Simulation summary

According to hybrid DFT (HSE06), GaAlBaTe<sub>4</sub> in P-42m has a calculated band gap of 1.7 eV.
At the hybrid DFT (HSE06) level, CrC<sub>2</sub> in P6/mmm (in the unit cell of CrB<sub>2</sub>) shows a calculated band gap of 0.0 eV.
At the DFT-LDA level, A15 IrV<sub>3</sub> (+2.25% shear, axes [001] and [110]) shows a calculated band gap of 0.0 eV. In experiments on unstrained IrV3 (A15, Pm-3n), the band gap is 0 eV (a metal, no gap).
At the HISS level, Zr<sub>2</sub>Hf<sub>2</sub>S<sub>3</sub>Se<sub>5</sub> in P3m1 ((0001)-plane biaxial strain: +1.5%) shows a calculated band gap of 1.5 eV.
At the hybrid DFT (HSE06) level, WCaO<sub>4</sub> in P2/c shows a calculated band gap of 4.9 eV.
According to hybrid DFT (HSE06), AgScSe<sub>2</sub> in P2/m has a calculated band gap of 1.9 eV.
According to hybrid DFT (HSE06), Al<sub>5</sub>Ag in Pmmm has a calculated band gap of 0.0 eV.
According to hybrid DFT (HSE06), Al2SSe2 in Cm (on the lattice of Ga2SSe2) has a calculated band gap of 2.3 eV.
At the hybrid DFT (HSE06) level, Y<sub>2</sub>La<sub>2</sub>O<sub>4</sub>TeSe in Amm2 (biaxially strained by +2% in the (001) plane, cell otherwise fixed) shows a calculated band gap of 2.7 eV.
At the r2SCAN0 level, wurtzite CdSe in P6<sub>3</sub>mc ((10-10)-plane biaxial strain: +0.5%) shows a calculated band gap of 2.4 eV. In experiments on unstrained CdSe (P63mc), the band gap is 1.7 eV (300 K).
According to hybrid DFT (HSE06), AlGaPSb in P-4m2 has a calculated band gap of 1.0 eV.
According to PBE0, ZrNaKCl<sub>6</sub> in I-4 has a calculated band gap of 5.7 eV.
According to rMGGAC, HfO<sub>2</sub> in Pca2<sub>1</sub> has a calculated band gap of 5.0 eV. As measured, HfO2 (P21/c) has a band gap of 5.9 eV.
At the DFT (PBEsol) level, MoSi2-type Al<sub>2</sub>Os shows a calculated band gap of 0.3 eV.
According to DFT (r2SCAN), GaIn<sub>4</sub>P<sub>3</sub>Sb<sub>2</sub> in R3m ((11-20)-plane biaxial strain: -0.8%) has a calculated band gap of 0.0 eV.
According to hybrid DFT (HSE06), GaAl2P3 in C222 has a calculated band gap of 2.3 eV.